r2SCAN+rVV10 run on RuPdZnGa (110) surface (F-43m, No. 216), 6.4 Å thick layer finished: electronic DOS in a window of about ±0.2 eV centered on the Fermi energy = 0.611 states/eV per atom
PBEsol run on HfIrIn (10-10) surface (P-62m, No. 189), 15.5 Å thick layer finished: electronic DOS in a window of about ±0.2 eV centered on the Fermi energy = 0.568 states/eV per atom
SOGGA run on Y3CTe (100) surface (Cmcm, No. 63), 7.6 Å thick layer finished: electronic DOS in a window of about ±0.2 eV centered on the Fermi energy = 0.689 states/eV per atom
r2SCAN+SOC run on Hf2IrSi2 (Immm, No. 71) finished: electronic DOS in a window of about ±0.2 eV centered on the Fermi energy = 0.493 states/eV per atom
r2SCAN run on La3IrSn3Ge2 (10-10) surface (P-62m, No. 189), 13.2 Å thick layer (remark: doubtful: the cells may differ in a second way, such as a distortion that only some of them made, so their differences needn't come from the stated change) finished: electronic DOS in a window of about ±0.2 eV centered on the Fermi energy = 0.411 states/eV per atom
LDA run on Y6ZnSe5 (C2/m), (010) surface, 18.2 Å film finished: electronic DOS in a window of about ±0.2 eV centered on the Fermi energy = 0.411 states/eV per atom
r2SCAN run on Lu2Pt (010) surface (Pnma, No. 62), 9.2 Å thick layer finished: electronic DOS in a window of about ±0.2 eV centered on the Fermi energy = 0.833 states/eV per atom
MS1 run on Nb8Ir (I4/mmm, No. 139) finished: electronic DOS in a window of about ±0.2 eV centered on the Fermi energy = 0.805 states/eV per atom
HSE06 run on La4PdZn (101) surface (P4/mcc, No. 124), 9.3 Å thick layer finished: electronic DOS in a window of about ±0.2 eV centered on the Fermi energy = 0.908 states/eV per atom
r2SCAN run on Zr2TaFe, (110) film, about 9 Å thick, with Co for the outermost Fe finished: electronic DOS in a window of about ±0.2 eV centered on the Fermi energy = 0.786 states/eV per atom
LDA run on La2RhSn4 (Amm2, No. 38) finished: electronic DOS in a window of about ±0.2 eV centered on the Fermi energy = 0.529 states/eV per atom
PBEsol run on Ti6NO2 (P-31m), (11-20) surface, 10.2 Å film finished: electronic DOS in a window of about ±0.2 eV centered on the Fermi energy = 1.095 states/eV per atom
PBEsol run on ThCr2Si2-type BaRu2As2 (I4/mmm) finished: electronic DOS in a window of about ±0.2 eV centered on the Fermi energy = 0.354 states/eV per atom
optB88-vdW run on PdAu2Cu2Zn2 (C2/m, No. 12) finished: electronic DOS in a window of about ±0.2 eV centered on the Fermi energy = 0.283 states/eV per atom
optB88-vdW run on SrIrCuZn (R3m), (11-20) surface, 6.4 Å film finished: electronic DOS in a window of about ±0.2 eV centered on the Fermi energy = 0.532 states/eV per atom
r2SCAN run on V4Cr5 (I4/mmm), (110) surface, 6.1 Å film finished: electronic DOS in a window of about ±0.2 eV centered on the Fermi energy = 1.170 states/eV per atom
r2SCAN+D3(BJ)+SOC run on VPd (P4/nmm), (001) surface, 17.8 Å film finished: electronic DOS in a window of about ±0.2 eV centered on the Fermi energy = 1.212 states/eV per atom
r2SCAN+SOC run on YHg3 (P63/mmc) finished: electronic DOS in a window of about ±0.2 eV centered on the Fermi energy = 0.482 states/eV per atom
rMS-RPBEl run on Sc6PtCu5 (010) surface (Cmmm, No. 65), 6.8 Å thick layer finished: electronic DOS in a window of about ±0.2 eV centered on the Fermi energy = 0.877 states/eV per atom
r2SCAN run on SrSc2In3 (101) surface (P4/mmm, No. 123), 13.8 Å thick layer finished: electronic DOS in a window of about ±0.2 eV centered on the Fermi energy = 0.652 states/eV per atom
PBEsol run on Y3PSb2 (100) surface (I4/mmm, No. 139), 10.5 Å thick layer (remark: doubtful) finished: electronic DOS in a window of about ±0.2 eV centered on the Fermi energy = 0.311 states/eV per atom
r2SCAN+SOC run on SrMgTiPt2 (I-4m2) finished: electronic DOS in a window of about ±0.2 eV centered on the Fermi energy = 0.740 states/eV per atom
PBEsol run on IrPt8 (100) surface (I4/mmm, No. 139), 8.3 Å thick layer finished: electronic DOS in a window of about ±0.2 eV centered on the Fermi energy = 1.939 states/eV per atom
PBEsol run on V3Si2 (P4/mbm), (100) surface, 6.3 Å film finished: electronic DOS in a window of about ±0.2 eV centered on the Fermi energy = 1.151 states/eV per atom
PBEsol run on FeIrCo4 (110) surface (Pmmm, No. 47), 6.2 Å thick layer (remark: not the ground state) finished: electronic DOS in a window of about ±0.2 eV centered on the Fermi energy = 1.288 states/eV per atom, spin polarization ratio near the Fermi energy = -27.56 %, largest local magnetic moment (spin contribution) = 2.770 μ_B
PBEsol run on Y2ZrZn3 (P-3m1), (10-10) surface, 12.6 Å film finished: electronic DOS in a window of about ±0.2 eV centered on the Fermi energy = 1.011 states/eV per atom
vdW-DF-C09 run on Y3CBi (P4/mbm), (101) surface, 7.9 Å film finished: electronic DOS in a window of about ±0.2 eV centered on the Fermi energy = 0.796 states/eV per atom
BEEF-vdW run on ScPdIn2, (001)-oriented slab, film thickness ~11 Å, plane indexed on the ordered lattice, Al replacing the outermost In atoms finished: electronic DOS in a window of about ±0.2 eV centered on the Fermi energy = 0.649 states/eV per atom
PBEsol run on VFeGa, (110)-oriented slab, ca. 10 Å thick, outermost gallium exchanged for zinc finished: electronic DOS in a window of about ±0.2 eV centered on the Fermi energy = 0.846 states/eV per atom, spin polarization ratio near the Fermi energy = 7.43 %
HSE06 run on Ti6CoS2 (P-62m), (10-10) surface, 5.8 Å film finished: electronic DOS in a window of about ±0.2 eV centered on the Fermi energy = 0.797 states/eV per atom
r2SCAN run on fcc Co finished: electronic DOS in a window of about ±0.2 eV centered on the Fermi energy = 0.701 states/eV per atom, mean Fermi velocity ⟨v_F⟩ = 5.234 10⁵ m/s, spin polarization ratio near the Fermi energy = -64.90 %, largest local magnetic moment (spin contribution) = 1.923 μ_B [experiment: Co (cubic close-packed (fcc), nanocrystalline, Fm-3m): ordered moment 1.8 μB (film, 21.6 nm, for Co, 300 K, SQUID magnetometry)]
SCAN+rVV10 run on BiSb3Te6 (100) surface (Imm2, No. 44), 6.5 Å thick layer (remark: doubtful) finished: electronic DOS in a window of about ±0.2 eV centered on the Fermi energy = 0.372 states/eV per atom